First-principles data

With PET-OMat-S (machine-learned potential), we obtain for V$_2$Ni (Fmmm) a mean atomic volume of 12.4 A^3/atom.
Calculations on SiO$_2$ (P2$_1$/c) ((100) biaxial strain, ε = -0.75%) with Vashishta (force field) yield a mean atomic volume of 13.9 A^3/atom. In experiments on unstrained SiO2 (P3221), the volume is 12.55 Å³/atom (diffraction).
With N12, we obtain for Ga$_5$AlP$_4$Sb$_2$ (Pmm2) a mean atomic volume of 22.4 A^3/atom.
With MACE-MPA-0 (machine-learned potential), we obtain for MgPbZnSe$_3$ (P3m1) a mean atomic volume of 29.6 A^3/atom.
Calculations on YAgSn$_2$S$_4$ (P2/m) (uniaxial [001] strain of -1%) with LDA yield a mean atomic volume of 21.6 A^3/atom.
With MACE-MPA-0 (machine-learned potential), we obtain for YPtAu$_2$ (I4/mmm) a mean atomic volume of 19.1 A^3/atom.
Calculations on BaPtSb$_2$ (P2/m) with HSE06 yield a mean atomic volume of 29.4 A^3/atom.
Calculations on BaNiCuSi (P$\bar{6}$m2) with PET-OMat-S (machine-learned potential) yield a mean atomic volume of 20.8 A^3/atom.
With PBEsol, we obtain for B$_2$NP (P$\bar{4}$m2) ((001) biaxial strain, ε = +1.6%) a mean atomic volume of 8.8 A^3/atom.
Calculations on PtGaSi (F-43m) with PBEsol yield a mean atomic volume of 16.6 A^3/atom.
With r²SCAN, we obtain for ZrPd2Mg (P63/mmc) a mean atomic volume of 17.9 A^3/atom.
Calculations on ScZrRuCo (P4mm) (-2.4% biaxial strain in the (100) plane) with PET-OMat-S (machine-learned potential) yield a mean atomic volume of 15.9 A^3/atom.
Calculations on ordered Ta$_{0.5}$Nb$_{0.5}$W$_{0.5}$Mo$_{0.5}$ (P4mm) with r²SCAN+SOC yield a mean atomic volume of 16.7 A^3/atom.
Calculations on AuPbBi (F$\bar{4}$3m) with HSE06 yield a mean atomic volume of 28.5 A^3/atom.
With LDA, we obtain for ordered Ga$_{0.6}$Al$_{0.4}$P$_{0.4}$Sb$_{0.6}$ (R3m) a mean atomic volume of 24.6 A^3/atom.
Calculations on BeCu$_2$SnSe$_2$S$_2$ (C2) with r²SCAN-L yield a mean atomic volume of 20.1 A^3/atom.
Calculations on Ga$_3$PAsN (Imm2) with MS-PBEl yield a mean atomic volume of 18.0 A^3/atom.
With HSE12, we obtain for CaZnAl (F$\bar{4}$3m) a mean atomic volume of 24.4 A^3/atom.
Calculations on ZnAsS$_3$ (C2/m) with HSE06+D3 yield a mean atomic volume of 21.1 A^3/atom.
With r²SCAN, we obtain for SnGeSeTe (R3m) (+3% biaxial strain in the (0001) plane) a mean atomic volume of 28.9 A^3/atom.
Calculations on InGa$_2$PSb$_2$ (Cm) with HSE06 yield a mean atomic volume of 27.9 A^3/atom.
With r²SCAN, we obtain for zinc-blende AlP (F-43m) (-1.5% biaxial strain in the (111) plane) a mean atomic volume of 20.1 A^3/atom.
With WC, we obtain for LiGaO$_2$ (I$\bar{4}$2d) a mean atomic volume of 10.9 A^3/atom. In experiments on LiGaO2 (Pna21), the volume is 10.75 Å³/atom (diffraction).
Calculations on Ba2Ir2Zn (R-3m) with r²SCAN+rVV10 yield a mean atomic volume of 32.8 A^3/atom.
Calculations on ScOF (F$\bar{4}$3m) with PET-OMat-S (machine-learned potential) yield a mean atomic volume of 11.0 A^3/atom. As measured, ScOF (P21/c) has a volume of 11.46 Å³/atom (diffraction).
Calculations on ordered Rb$_{0.5}$K$_{0.5}$TlBr$_{1.5}$Cl$_{0.5}$ (Pm) with PBEsol yield a mean atomic volume of 35.5 A^3/atom.
With PBE0, we obtain for Cd2Hg2SeTe3 (Pmm2) a mean atomic volume of 33.6 A^3/atom.
With HSE06, we obtain for NaAuTe (P63mc) (remark: doubtful) a mean atomic volume of 26.8 A^3/atom. In the lab, NaAuTe (P63/mmc) shows a volume of 25.54 Å³/atom (diffraction).
Calculations on ZnSe (Fm-3m) with r²SCAN yield a mean atomic volume of 18.8 A^3/atom. Experiment gives ZnSe (F-43m) a volume of 22.55 Å³/atom (diffraction).
With HSE06, we obtain for ordered In$_{0.6}$Ga$_{0.4}$As$_{0.2}$Sb$_{0.8}$ (R3m) a mean atomic volume of 31.3 A^3/atom.
Calculations on CoPt$_2$Cu (P4/mmm) with EAM (force field) yield a mean atomic volume of 12.9 A^3/atom.
With AM05, we obtain for BaLaCu$_4$ (P6/mmm) a mean atomic volume of 21.8 A^3/atom.